| Formula | Symmetry | Case | expt. | Theory | Remark | net magnetic moment μ [μB/atom] |
|---|---|---|---|---|---|---|
| CsTiBr3 | P63/mmc | - | - | DFT (LDA) | doubtful: the k-mesh, or the interpolation on it, may be too coarse | 0.3 |
| Gd2O2Se | I4/mmm | - | - | DFT-PBEsol | - | 2.8 |
| As1 Br2 Cr2 I1 | Pmm2 | - | - | DFT (LDA) | - | 1.0 |
| Fe1 Ni3 Pd2 | P4mm | - | - | DFT-PBEsol | - | 0.9 |
| Co | Fm-3m | - | saturation moment per atom = 1.745 μB (cubic, 0 K, absolute saturation) | TPSS | - | 1.7 |
| beta-Eu2SiO4 | - | - | Eu2SiO4 (orthorhombic, Pnma): saturation moment per atom = 1.71 μB (powder, 0 K) | PBE+U | - | 2.0 |
| Mn3 Na2 O8 Sn1 | Cmc2_1 | - | - | PBE+U | - | 0.8 |
| Co2GaSn | P4/mmm | at 6 GPa | - | DFT-PBE | - | 0.3 |
| Bi1 Fe1 O6 Pb1 Ti1 | Imm2 | -1.5% biaxial strain parallel to (100) | - | DFT-PBEsol | - | 0.5 |
| Na2 O3 S3 V2 | R3 | same cell size and shape as Na2Ta2O3S3 | - | DFT-PBEsol | doubtful | 0.2 |
| Br6 Cr1 V1 | - | sheet, same cell size and shape as VCrCl6 | - | DFT-PBEsol | - | 0.6 |
| NiAs-type CrTe | - | +1.5% shear, axes [11-20] and [0001] | unstrained CrTe (hexagonal pyrrhotite structure, P63/mmc): saturation moment per atom = 1.2 μB (0 K) | DFT-PBE | - | 1.9 |
| hexagonal Mn5Si3 | P6_3/mcm | - | - | DFT-PBEsol | - | 1.4 |
| h-LuFeO3 | P6_3cm | -2.4% strain along the [0001] axis, no transverse cell relaxation | unstrained LuFeO3 (orthoferrite, Pnma): saturation moment per atom = 0.0108 μB (in a saturating field, weak ferromagnetic moment of canted antiferromagnet) | DFT-PBE | - | 0.8 |
| Co3 Fe5 Mn2 | P4/mmm | - | - | DFT (LDA) | - | 1.8 |
| Co2 Fe1 Ga1 | Fm-3m | - | saturation moment per atom = 1.26 μB | AM05 | - | 1.3 |
| Ru3Ir2Co | P-3m1 | - | - | DFT-PBE | - | 0.2 |
| O3-type NaCrS2 | - | - | - | DFT (r2SCAN) | - | 0.8 |
| F7 In1 Mn1 Sr1 | C2/c | - | - | PBE+U | - | 0.0 |
| Fe2 Ni1 | P-3m1 | +0.75% biaxial strain parallel to (10-10) | - | revPBE | - | 1.9 |
| Er1 Ga2 | P6/mmm | -0.5% biaxial strain parallel to (10-10) | - | DFT-PBEsol | - | 0.8 |
| Cr1 Hf1 N2 | P4/mmm | - | - | DFT (r2SCAN) | - | 0.8 |
| S2 Ta1 V1 | R-3m | - | - | DFT-PBEsol | doubtful | 0.1 |
| B4 Co5 Sr2 | Fmmm | - | - | DFT-PBE | - | 0.0 |